{"compound": "SrAgZn2In", "space_group": "Imm2", "system": "(100) surface, 8.7 Å film", "method": "HSE06 hybrid DFT", "calculated band gap [eV]": 0.00}
{"compound": "Ni6TiSiGe3", "space_group": "P-6m2", "method": "r²SCAN-L", "calculated band gap [eV]": 0.00}
{"compound": "RbNaHgF6", "space_group": "P312", "system": "(11-20) surface, 8.8 Å film", "method": "HSEsol", "remark": "doubtful: the cells may differ in a second way, such as a distortion that only some of them made, so their differences needn't come from the stated change", "calculated band gap [eV]": 0.26}
{"compound": "Hf2WAl3", "space_group": "R-3m", "method": "HISS", "calculated band gap [eV]": 0.00}
{"compound": "BeHg4S5", "space_group": "I-4", "method": "GW (G₀W₀@PBEsol)", "calculated band gap [eV]": 0.75}
{"compound": "HfPtSe2Te2", "space_group": "Cm", "system": "sheet, 2 layers", "method": "HSE06+D3(BJ)", "calculated band gap [eV]": 0.46}
{"compound": "PbAt2", "space_group": "R-3m", "system": "freestanding sheet, 1 layer", "method": "HSE06 hybrid DFT", "calculated band gap [eV]": 2.69}
{"compound": "Ti3ZnN", "space_group": "P6_3/mmc", "system": "(10-10) surface, 14.7 Å film", "method": "DFT (PBEsol)", "calculated band gap [eV]": 0.00}
{"compound": "Ca2AgCu2", "space_group": "C2/c", "system": "(010) surface, 11.1 Å film", "method": "DFT (PBEsol)", "calculated band gap [eV]": 0.00}
{"compound": "Sr2CuS3", "space_group": "Immm", "method": "DFT (PBEsol)", "calculated band gap [eV]": 0.00}
{"compound": "CoNi3Cu2", "space_group": "P3m1", "system": "(11-20) surface, 6.2 Å film", "method": "HSE06 hybrid DFT", "calculated band gap [eV]": 0.00}
{"compound": "SrFeB", "space_group": "P4/nmm", "system": "(100) surface, 3.7 Å film", "method": "HSEsol", "calculated band gap [eV]": 0.00}
{"compound": "SrNiSi2", "space_group": "R3m", "system": "(11-20) surface, 5.8 Å film", "method": "DFT (PBEsol)", "calculated band gap [eV]": 0.00}
{"compound": "YbIr", "system": "slab model of the (110) surface, about 12 Å thick", "method": "HSE12", "calculated band gap [eV]": 0.00}
{"compound": "K2TlVSe4", "space_group": "I-42m", "system": "(001) surface, 11.4 Å film", "method": "BEEF-vdW", "calculated band gap [eV]": 0.96}
{"compound": "P", "space_group": "P-3m1", "system": "sheet, 1 layer", "method": "HSEsol", "calculated band gap [eV]": 2.72, "experiment": "P (Cmce): optical gap = 0.83 eV (nanostructure, 3 layers, 77 K, polarised reflectance)"}
{"compound": "BaAs", "space_group": "P-62m", "method": "SCAN+rVV10", "calculated band gap [eV]": 0.57}
{"compound": "CsRbGeCl3Br", "space_group": "Amm2", "method": "HSE06 hybrid DFT", "calculated band gap [eV]": 2.33}
{"compound": "WTiO4", "space_group": "P21212", "method": "HSEsol", "calculated band gap [eV]": 0.00}
{"compound": "zinc-blende cadmium sulphide", "space_group": "F-43m", "method": "HSE06 hybrid DFT", "calculated band gap [eV]": 2.10, "experiment": "band gap = 2.42 eV (sphalerite, 298 K)"}
{"compound": "Hf3Mo2Pd", "space_group": "Cmmm", "system": "(010) surface, 6.9 Å film", "method": "TM", "calculated band gap [eV]": 0.00}
{"compound": "MgAg2Cu", "space_group": "Fmmm", "method": "vdW-DF", "calculated band gap [eV]": 0.00}
{"compound": "ScPt2In", "system": "slab model of the (110) surface, about 9 Å thick, with Al for the outermost In", "method": "HSE06 hybrid DFT", "calculated band gap [eV]": 0.00}
{"compound": "CoCu2", "space_group": "P-6m2", "system": "(11-20) surface, 4.9 Å film", "method": "HSE06 hybrid DFT", "calculated band gap [eV]": 0.00}
{"compound": "In2Al2AsSb3", "space_group": "P1", "system": "(010) surface, 6.6 Å film", "method": "r2SCAN meta-GGA", "calculated band gap [eV]": 0.41}
{"compound": "RbSrCl3", "space_group": "P4/mbm", "method": "DFT-LDA", "calculated band gap [eV]": 4.53}
{"compound": "Cs4F3Br", "space_group": "Pmmm", "method": "HSEsol", "calculated band gap [eV]": 5.60}
{"compound": "Mo4ReS9Te", "space_group": "Cm", "method": "rVV10", "calculated band gap [eV]": 0.00}
{"compound": "MgLa2PtO6", "space_group": "P21/c", "system": "(010) surface, 5.6 Å film", "method": "EV93", "calculated band gap [eV]": 0.57}
{"compound": "ordered Ge0.4Si0.6C", "space_group": "Imm2", "system": "freestanding sheet, 2 layers", "method": "DFT-LDA", "calculated band gap [eV]": 0.00}
{"compound": "CrPt5", "space_group": "Cmmm", "system": "(010) surface, 5.8 Å film", "method": "HISS", "calculated band gap [eV]": 0.00}
{"compound": "HfVGe", "space_group": "P4/nmm", "system": "(100) surface, 14.6 Å film", "method": "DFT (PBEsol)", "calculated band gap [eV]": 0.00}